AlInNAs in P3m1
functional: hybrid DFT (HSE06)
theoretical band gap: 0.00 eV

Na5LiC6 in Imm2, (010) surface, 12.1 Å film
functional: HSE06@PBE
theoretical band gap: 4.66 eV

α-SnO, sheet, 1-layer slab
functional: vdW-DF
theoretical band gap: 2.98 eV
measured: SnO (P4/nmm): optical gap = 4.2 eV (nanostructure, 1 layer, electron energy-loss onset)

Al3 As2 Y2, (001) film, thickness ≈ 14 Å, indices referred to the ordered cell, Sb substituted for the outermost As
functional: PW91
theoretical band gap: 0.00 eV

orthorhombic LiGaS2 (010) surface, thickness t = 15.8 Å
functional: PBE0@PBE
theoretical band gap: 4.80 eV
measured: bulk LiGaS2 (Pna21): band gap = 4.15 eV

Ni2B in I4/mcm, (100) surface, 5.0 Å film
functional: DFT (r2SCAN)
theoretical band gap: 0.00 eV
measured: bulk Ni2B (I4/mcm): band gap = 0 eV (metallic, no gap)

Ag2 Ge1 Si1 Ti2 in Pmn2_1, No. 31
functional: DFT (LDA)
theoretical band gap: 0.00 eV

Ba1 Pt1 Si1 (001) surface in P2_13, No. 198, thickness t = 13.3 Å
functional: DFT-PBE
theoretical band gap: 0.00 eV

Br2 Cl1 I1 In2 Tl2 in P4mm, No. 99
functional: PBE0@PBE
theoretical band gap: 2.77 eV

SnGeO4 in P21/c
functional: HSE06@PBE
theoretical band gap: 1.97 eV

Br2 Cl1 Cs1 Ge1 (010) surface in Cm, No. 8, thickness t = 12.0 Å
functional: BLYP
theoretical band gap: 2.75 eV

ordered InSe0.5S0.5 in P3m1, No. 156, sheet, 1-layer slab
functional: HSE06@PBE
theoretical band gap: 2.46 eV

wurtzite-derived beta-CuGaO2
functional: hybrid DFT (HSE06)
theoretical band gap: 1.31 eV
measured: band gap = 1.47 eV (powder, diffuse reflectance absorption edge)

3R-MoSSe in R3m, sheet, 3 layers
functional: hybrid DFT (HSE06)
theoretical band gap: 0.53 eV
measured: MoSSe (P3m1): optical gap = 1.78 eV (film, 1 layer, 0 K, photoluminescence of the neutral exciton)

Br6 Cd1 Cs2 Pb1 in P4/mmm, No. 123
functional: DFT-PBE
theoretical band gap: 1.41 eV

H1 Li1 O1 in P4/nmm, No. 129, sheet, thickness of 2 layers
functional: HSE06@PBE
theoretical band gap: 5.56 eV

Ga3AlP3Sb in Pmm2
functional: hybrid DFT (HSE06)
theoretical band gap: 1.47 eV

Al5 As10 Ga2 In3 in Pm, No. 6
functional: hybrid DFT (HSE06)
theoretical band gap: 1.47 eV

InGa2Al3Sb6 in P31m, (10-10) surface, 20.0 Å film
functional: DFT-PBE
theoretical band gap: 0.64 eV

WSeS in C2/m, sheet, 2 layers
functional: HSE06@PBE
theoretical band gap: 1.88 eV
measured: WSeS (P3m1): optical gap = 1.9 eV (film, 1 layer, 0 K, photoluminescence)

Mg1 Pb1 S1 Se1 (11-20) surface in R3m, No. 160, thickness t = 4.0 Å
functional: DFT (LDA)
theoretical band gap: 2.27 eV

O1-CoO2, sheet, thickness of 2 layers
functional: DFT (LDA)
theoretical band gap: 0.00 eV

Br3 Cd1 Cl1 Mn1, sheet
functional: DFT-PBEsol
theoretical band gap: 1.66 eV

Ge2 Sb1 Sc1 Se5 in P3m1, No. 156
functional: hybrid DFT (HSE06)
theoretical band gap: 0.86 eV

Bi1 Na1 S2 (11-20) surface in R-3m, No. 166, thickness t = 12.0 Å
functional: PBE+D3(BJ)
theoretical band gap: 1.66 eV
measured: Bi1 Na1 S2 (alloy, Fm-3m): band gap = 1.4 eV (nanostructure, optical absorption)

ordered Ge0.75Si0.25 in P3m1, No. 156
functional: hybrid DFT (HSE06)
theoretical band gap: 0.70 eV

O4 Ti1 V1 (100) surface in Pmn2_1, No. 31, thickness t = 7.4 Å
functional: PBE+U
remark: doubtful: the result may owe much to the strain of another method's geometry
theoretical band gap: 0.39 eV

Ga2 Nb1 Sc1 in P4/mmm, No. 123
functional: rSCAN
theoretical band gap: 0.00 eV

ZnCdHg2I8 in I-42m
functional: PBE+D3(BJ)
theoretical band gap: 1.51 eV

Mo2 Ti1 (010) surface in P2_1/m, No. 11, thickness t = 11.0 Å
functional: DFT (LDA)
theoretical band gap: 0.00 eV

ordered Cd0.5Hg0.5Te (110) surface in Pmc2_1, No. 26, thickness t = 8.0 Å
functional: DFT (r2SCAN)
theoretical band gap: 1.33 eV

wurtzite BP (10-10) surface in P6_3mc, No. 186, thickness t = 11.0 Å
functional: HSE06+D3(BJ)
theoretical band gap: 1.26 eV
measured: bulk BP (F-43m): band gap = 2.0 eV (298 K)